## In8P5As3 in P3m1
r²SCAN results
length of lattice vector a: 4.221 Å
c-axis lattice parameter: 27.74 Å

## Pt2 Se3 Te3 Ti1 in #156, antimony replacing tellurium (site 1 of 3), site fraction 1/12
r2SCAN+D3(BJ) results
length of lattice vector a: 3.846 Å
c-axis lattice parameter: 16.51 Å
mean distance between the dopant and its 3 nearest neighbours: 2.677 Å
change in cell volume per atom: -0.477 %

## Al3 Co1 Sc3 Sn2 in #157
r²SCAN results
length of lattice vector a: 6.962 Å
c-axis lattice parameter: 4.065 Å

## F8 Fe2 Mn1 in #121
HSE results
remark: not the ground state
length of lattice vector a: 4.697 Å
c-axis lattice parameter: 11.63 Å
crystallographic density D_x: 4.124 g/cc
mean distance to the closest neighbouring atom: 1.928 Å
min. internuclear distance: 1.877 Å

## Cs2 F6 K1 Rh1 in #225, rubidium replacing potassium, site fraction 1/4
r²SCAN results
length of lattice vector a: 9.113 Å
mean distance between the dopant and its 6 nearest neighbours: 2.583 Å
change in cell volume per atom: 1.711 %

## ZrTi2MoN2 in P2/m, O substituting for N (next to 4 Ti and 2 Zr), 1 in 8
r²SCAN results
length of lattice vector a: 4.867 Å
length of lattice vector b: 3.035 Å
c-axis lattice parameter: 10.54 Å
mean distance between the dopant and its 6 nearest neighbours: 2.137 Å
change in cell volume per atom: -0.167 %

## GeS2 in P42/nmc, Be substituting for Ge, 1 in 8
r2SCAN+D3(BJ) results
length of lattice vector a: 3.423 Å
mean distance between the dopant and its 4 nearest neighbours: 2.120 Å
change in cell volume per atom: -2.733 %

## Ba1 La2 Mn1 S5 in #140
GGA-PBEsol results
remark: not the ground state
length of lattice vector a: 7.890 Å
c-axis lattice parameter: 13.49 Å
measured: a = 7.973, c = 13.818 Å (diffraction)

## Ni3Cu4 in R3m, Ag substituting for Cu (site 1 of 4), 6.25% Ag
r²SCAN results
length of lattice vector a: 2.508 Å
c-axis lattice parameter: 43.27 Å
mean distance between the dopant and its 12 nearest neighbours: 2.560 Å
change in cell volume per atom: 2.082 %

## Al1 Pd2 Sc1 Sr1 in #119, lead replacing aluminum, site fraction 1/5
r²SCAN results
length of lattice vector a: 4.314 Å
c-axis lattice parameter: 11.89 Å
mean distance between the dopant and its 4 nearest neighbours: 2.868 Å
change in cell volume per atom: 1.720 %

## Pb3 S1 Se2 in #15
r²SCAN results
length of lattice vector a: 7.493 Å
length of lattice vector b: 12.96 Å
c-axis lattice parameter: 7.489 Å

## Mg2 Sc2 Zr1 in #69
r²SCAN results
length of lattice vector a: 4.608 Å
length of lattice vector b: 4.624 Å
c-axis lattice parameter: 22.04 Å
crystallographic density D_x: 3.249 g/cc
mean distance to the closest neighbouring atom: 3.146 Å
mean nearest-neighbour (NN) distance of zirconium for a coordination number of 12: 3.214 Å